Calculated properties

Crystal & Symmetry & Theory & Volume [Å³ per atom] & lab value \\
\hline
Li₄NiV₃(PO₄)₄ & Pm & r2SCAN+U & 10.3 & - \\
Mg₃CoAl₃Ge₂ & P6̄2m & r²SCAN & 16.7 & - \\
LiGaI₃ & P2₁/m & r2SCAN+rVV10 & 33.6 & volume 34.32 Å³/atom (diffraction) \\
K₂BaPbF₆ & P2₁/c & r²SCAN & 20.5 & - \\
Ra₂CdReO₆ & Fm3̄m & r²SCAN & 15.0 & - \\
Rb2PuBr4F2 & P-1 & r2SCAN+U & 31.5 & - \\
Y₇Cu₃Te₁₂ & P1 & r2SCAN+rVV10 & 30.6 & - \\
Ag₂ZrTeO₆ & Fm3̄m & r²SCAN & 12.6 & - \\
TiTaMoO₆ & P3̄1c & r2SCAN+U & 11.4 & - \\
tetragonal potassium azide & - & r²SCAN & 16.3 & volume 16.62 Å³/atom (diffraction) \\
MnFe₂(PO₄)₃ & Pm & r2SCAN+U & 11.4 & - \\
Pt5ZnAs & P4/mmm & r²SCAN & 15.7 & - \\
Er₃NiSi₃ & C2/m & r²SCAN & 19.0 & - \\
Sr₂TiNbO₆ & P4/mmm & r2SCAN+U & 12.6 & - \\
CaThH₄ & P4/mmm & r²SCAN & 13.3 & - \\
FeRhIr₆ & P4/mmm & r²SCAN & 13.9 & - \\
Fr4Ag3F10 & I4/mmm & r²SCAN & 19.4 & - \\
CsC3ON3 & P21/c & r²SCAN & 17.9 & volume 18.08 Å³/atom (296 K, diffraction) \\
SrSiS₃ & P2₁/c & r2SCAN+rVV10 & 26.9 & - \\
Sc₃As & Cmcm & r²SCAN & 21.6 & - \\
MnFe₂Pt₉ & P4/mmm & r²SCAN & 14.8 & - \\
Na₂FeCl₂F₄ & C2/m & r2SCAN+U & 16.1 & - \\
C₁₃H₁₅CuN₃O₆S & P1̄ & r2SCAN+rVV10 & 9.1 & - \\
potassium silver carbonate (KAgCO₃) & Ibca & r²SCAN & 14.3 & volume 14.58 Å³/atom (293 K, diffraction) \\
Cu₂MgS₂ & P3̄m1 & r²SCAN & 15.4 & - \\
Y₁₂Pd₆Sn & Im3̄ & r²SCAN & 26.1 & - \\
Cr₅As₄ & I4/m & r²SCAN & 16.8 & - \\
Y₃Cu₃Ga₈ & Immm & r²SCAN & 17.3 & - \\
titanium pyrophosphate (TiP₂O₇) & P2₁/c & r²SCAN & 12.9 & - \\
TiMnAs & P6̄2m & r²SCAN & 14.7 & - \\
TlRa2BiO6 & I4/m & r²SCAN & 16.4 & - \\
Sr₂BiAlO₆ & P2₁/c & r²SCAN & 12.5 & - \\